DFT results

1. Pb4HgTe5 (space group R-3m): HSE06 theoretical least direct gap 1.04 eV
2. hexagonal CaAl₂O₄: r2SCAN formation energy -3.31 eV/atom [measured: CaAl2O4 (orthorhombic): formation enthalpy -2326 kJ/mol, or -3.444 eV/atom]
3. TaH (space group P3121): r2SCAN volume 10.2 Å³/atom
4. Cs₂Ti₂O₅ (space group R3̄m, no. 166): r2SCAN+rVV10 volume 19.5 Å³/atom
5. InTiNbN₄ (space group Cmc2₁, no. 36): r2SCAN formation energy -0.83 eV/atom
6. CuAuCl₄ (space group C2/c, no. 15): rev-vdW-DF2 volume 23.6 Å³/atom
7. BaI₂ (space group P3̄m1, no. 164), without spin polarization: r2SCAN+rVV10 volume 51.2 Å³/atom [measured: BaI2 (Pnma): volume 42.18 Å³/atom (diffraction)]
8. KCuThSe₃ (space group Cmcm, no. 63), gap: HSE06, wavelength: 589, thickness: 500: r2SCAN with independent particles and HSE06's gap, where absorption reaches 1 per μm (remark: by direct transitions alone, 0.44 eV above the indirect gap) photon energy at which absorption reaches 1 per μm 2.96 eV
9. chalcopyrite ZnGeAs2 (space group I-42d): r2SCAN+rVV10 lowest optical vibration at Γ 72 cm⁻¹, highest vibration at Γ, with the longitudinal shift 286 cm⁻¹
10. Cs4Ti4Ge3O16 (space group R3m): r2SCAN+rVV10 magnetic moment 0.00 μB/atom
11. CsLiWO4 (space group P63): r2SCAN magnetic moment 0.00 μB/atom
12. Zr₅CSb₃ (space group P6₃/mcm, no. 193): a learned potential, quasi-harmonic to first order, on a structure that the potential relaxed and DFT didn't thermal expansion along c at 300 K by a learned potential 12.8 10⁻⁶/K